A neutral W-on-Ti antisite in TiWN in P31m (27-atom cell) was studied in PBE, where its average outward displacement of the defect's nearest neighbors equals 0.016 angstrom and its largest displacement of a host atom equals 0.033 angstrom.

Mo2SeS3 in Cm was studied in PBE0@PBE, where its theoretical band gap E_g equals 1.91 eV. Experiment gives Mo2SeS3 (alloy, P63/mmc) an optical gap of 1.79 eV (1 layer, photoluminescence).

A sheet of CrBr3 in R-3 (1 layer) was studied in vdW-DF2, where its electron affinity (EA) equals 5.17 eV.

Within PBEsol, a 2D form of Sc2SeTe2 is found to have a lattice parameter along the a axis of 4.004 angstrom, a nearest-neighbor distance averaged over all atoms of 2.765 angstrom, a distance between the outermost atomic planes of 6.654 angstrom and an average distance from Te to its 3 nearest neighbors of 2.899 angstrom.

Within PBEsol, the (001) surface plane of orthorhombic VSi2 (vanadium disilicide) in Fddd (film 10.4 angstroms in thickness) is found to have a density of electronic states g(E) within roughly 0.2 eV on either side of the Fermi level of 0.776 states/eV per atom.

P at the Si position (P_Si) (site 4 of 9) in rhombohedral ordered Ge0.1Si0.9 in R3m (on 1 of 36 sublattice sites) was studied in PBE, where its substitution energy E_sub equals 0.24 eV.

Within PBE+D3(BJ), a 2D form of rhombohedral Bi2Te3 (dibismuth tritelluride) in R-3m (N = 3 layers) is found to have a CBM effective mass of 0.08 m₀.

Within PBEsol, a neutral Se monovacancy (V_Se) (site 1 of 3) in a sheet of HfSSe (supercell of 27 atoms) is found to have a distance between the outermost atomic planes of 3.415 angstrom, an average outward displacement of the defect's nearest neighbors of 0.306 angstrom and a largest displacement of a host atom of 0.318 angstrom.

monoclinic Na10In2Se7S in Pm was studied in MACE-MPA-0 (machine-learned potential), where its shear sound speed (polycrystalline) equals 1.704 km s⁻¹ and its θ_D from elastic constants equals 189.6 K.

NaAlO2 in Pna21 was studied in PBE, where its lattice parameter along the a axis equals 5.482 angstrom, its b equals 7.066 angstrom, its c-axis length equals 5.295 angstrom, its mass density equals 2.654 g/cm³, its nearest-neighbor distance averaged over all atoms equals 1.923 angstrom and its shortest interatomic distance d_min equals 1.781 angstrom. As measured, NaAlO2 (Pna21) has a density of 2.693 g/cm³ (β).

A (11-20) slab of Bi (elemental bismuth) (thickness ~14 Å, Sn replacing the outermost Bi atoms) was studied in PBEsol, where its density of electronic states g(E) within roughly 0.2 eV on either side of the Fermi level equals 0.482 states/eV per atom.

the (001) tetragonal Zr2TaC2N surface in I4/mmm (film 6.8 angstroms in thickness) was studied in LDA, where its work function φ equals 3.15 eV.

Within PBE, the (110) zinc-blende Sn0.5Ge0.5 surface (H-terminated 6.6 Å slab) is found to have a VBM depth below vacuum of 4.67 eV.

A neutral C monovacancy (V_C) in cubic Si4Ge3C in P-43m (supercell of 32 atoms) was studied in LDA, where its density of electronic states g(E) within roughly 0.4 eV on either side of the Fermi level equals 0.224 states/eV per atom.

Within GFN1-xTB (tight binding), Al at the Sn position (Al_Sn) in rhombohedral ordered Sn0.125Si0.375Ge0.5 in R3m (on 1 of 4 sublattice sites) is found to have a density of electronic states g(E) within roughly 0.4 eV on either side of the Fermi level of 0.136 states/eV per atom.

Within PBEsol, the (11-20) surface of wurtzite GaN in P63mc (14.3 Å film) is found to have an E_surf of 1.87 J m⁻².

Within PBEsol, the (110) surface of CoFe in Pm-3m (9.9 Å film) is found to have a density of electronic states g(E) within roughly 0.2 eV on either side of the Fermi level of 0.679 states/eV per atom, a spin polarization ratio near the Fermi energy of -54.77 % and a largest atomic spin magnetic moment of 2.837 Bohr magnetons.

hexagonal MgMn6Sn3Ge3 in P-6m2 was studied in r2SCAN+rVV10 (remark: doubtful: it includes the strain energy of another functional's geometry), where its ΔE_mix vs. P6/mmm MgMn6Sn6 and P6/mmm MgMn6Ge6 equals 60.16 meV atom⁻¹.

Within PBE, the (001) monoclinic WTiO4 surface in P2_1/c (film 5.0 angstroms in thickness) is found to have an electron affinity (EA) of 4.41 eV.

Within CHGNet 0.3.0+D3(BJ) (machine-learned potential), the (0001) trigonal tellurium surface (film 8.0 angstroms in thickness) is found to have an E_surf of 0.19 J m⁻².

A neutral O interstitial in Si in I41/amd (under +1% of biaxial strain in the (001) plane, 32-atom cell, from the pure elements) was studied in optB88-vdW (remark: doubtful: it includes the strain energy of another functional's geometry), where its E_f equals -2.85 eV.

Within HSEsol, Pb at the Ga position (Pb_Ga) (site 3 of 4) in trigonal Ga2AlP3 in P3m1 (on 1 of 12 sublattice sites) is found to have a theoretical largest gap near E_F of 1.100 eV, a theoretical E_LUMO − E_HOMO of 0.000 eV and a largest atomic spin magnetic moment of 0.103 Bohr magnetons.

A 2D form of hexagonal In2SbI in P6_3mc (N = 2 layers) was studied in LDA (remark: doubtful), where its electron affinity (EA) equals 4.09 eV.

Within rev-vdW-DF2, a neutral Zn-on-Te antisite (Zn_Te) (site 5 of 6) in trigonal CdHgZn4Te6 in P3m1 (36-atom supercell, referenced to the pure elements) (remark: doubtful: it includes the strain energy of another functional's geometry) is found to have an E_f of 2.03 eV.